* Sc2OCl2 in R-3m: r2SCAN+rVV10 volume per atom 19 Å^3/atom
* LiSn3Se4 in Pm-3m: r2SCAN+rVV10 volume per atom 25 Å^3/atom
* Ca(OCN)2 in C2/m: rev-vdW-DF2 volume per atom 14 Å^3/atom
* MgCuIn in F-43m: r²SCAN volume per atom 20 Å^3/atom
* Li4NH in I41/a: r²SCAN volume per atom 10 Å^3/atom; vs measured: volume 9.79 Å³/atom (293 K, diffraction)
* Mo4ReP5 in P-6m2: r²SCAN volume per atom 14 Å^3/atom
* L21 Fe2CoSi in Fm-3m: r²SCAN volume per atom 11 Å^3/atom
* PbSnS2 in R-3m: r2SCAN+rVV10 volume per atom 25 Å^3/atom
* SrScSbTe in P4/mmm: r2SCAN+rVV10 volume per atom 31 Å^3/atom
* CaMgMo3O8 in P63mc: r²SCAN volume per atom 12 Å^3/atom
* ReRhPt in Pnma: LDA volume per atom 14 Å^3/atom
* HfNb4SnC4 in R-3m: GGA-PBEsol volume per atom 13 Å^3/atom